According to BEEF-vdW, CoPtCu4 in P-3m1 (remark: doubtful: it includes the strain energy of another functional's geometry) has a ΔHf of 0.0 eV/atom.
At the HISS level, the (100) surface of SrZn2P2 in I4/mmm (film 11.7 angstroms in thickness) shows an ionization potential (IP) of 4.1 eV. In the lab, SrZn2P2 (P-3m1) shows an ionisation energy of 5 eV (powder, photoelectron yield spectroscopy).
According to SevenNet-l3i5 (machine-learned potential), Te on the Cl site (Te(Cl)) in Ag2ClF2 in Fddd (site fraction 1/6) has a ΔE_sub of 0.4 eV.
At the r²SCAN level, the (10-10) surface of HfCu2Al in P63/mmc (film 3.6 angstroms in thickness) shows a mean NN distance of 2.534 Å, a film thickness (nucleus to nucleus) of 2.881 Å and a minimum distance between any two atoms of 2.499 Å.
According to DFT-LDA, the (11-20) surface of Ag3Cu2Al3 in R3m (7.1 Å film) has a WF of 4.4 eV.
According to DFT-LDA, Pb on the Ga site (Pb(Ga)) in GaSBr in Pmn21 (site fraction 1/8) has a net spin magnetization integrated over the cell of 0.921 Bohr magnetons and a maximum spin magnetic moment on a single atom of 0.197 Bohr magnetons.
At the HSE level, magnesium thioaluminate in I-42m shows a ΔHf of -1.3 eV/atom.
At the GGA-PBEsol level, the (100) surface of SrPtCuAs2 in P4/nmm (film 4.3 angstroms in thickness) shows a WF of 3.7 eV.